First-principles data

## chalcopyrite LiGaTe2 [I-42d]
r2SCANh results
volume: 29.9 Å³ per atom

## ThB4O8 [C2/c]
HSE06 results
volume: 8.6 Å³ per atom

## MgAl [P4/mmm]
r2SCAN+rVV10 results
volume: 18.8 Å³ per atom

## Ni2HfSb [P63/mmc]
r²SCAN results
volume: 15.5 Å³ per atom

## monoclinic TbMoO4F [P21/c, #14]
HSE06 results
volume: 14.2 Å³ per atom

## zinc-blende MgSe [F-43m]
r²SCAN results
volume: 26.3 Å³ per atom

## tetragonal Ba3GaO5 [I4/mcm, #140]
r²SCAN results
volume: 17.2 Å³ per atom

## monoclinic Ba2GaGeN [P21/m, #11]
r²SCAN results
volume: 27.0 Å³ per atom
expt.: volume = 26.90 Å³/atom (diffraction)

## tetragonal Tm5Co2Au [I4/mcm, #140]
r²SCAN results
volume: 22.0 Å³ per atom

## monoclinic NiPt3Si4 [Pm, #6]
r²SCAN results
volume: 14.3 Å³ per atom

## cubic Ti3Cu3O [Fd-3m, #227]
r²SCAN results
volume: 12.4 Å³ per atom
expt.: volume = 12.68 Å³/atom (diffraction)

## CsCu4Se3 [P4/mmm]
r²SCAN results
volume: 21.1 Å³ per atom

## tetragonal Cu2CdSiS4 [I-42m, #121]
r2SCAN+rVV10 results
volume: 18.8 Å³ per atom
expt.: Cu2CdSiS4 (Pmn21): volume = 19.24 Å³/atom (diffraction)

## cubic Ti2TaCo [Fm-3m, #225]
r2SCAN+rVV10 results
volume: 15.1 Å³ per atom

## triclinic Cu2ZnGeTeS3 [P1, #1]
HSE06 results
volume: 20.9 Å³ per atom

## AgInSeS [Cc]
r2SCAN+rVV10 results
volume: 25.8 Å³ per atom